1. Cu9In2Ge (I4/mmm), 67% unlike-species pairs, I4/mmm ordering: PET-OMat-S (machine-learned potential) volume 13.8 Å³/atom
2. TlI-type SnS, ε_biax = -1% in the (010) plane: MACE-MPA-0 (machine-learned potential) volume 25.3 Å³/atom; vs observed: unstrained SnS (Pnma): volume 24.19 Å³/atom (diffraction)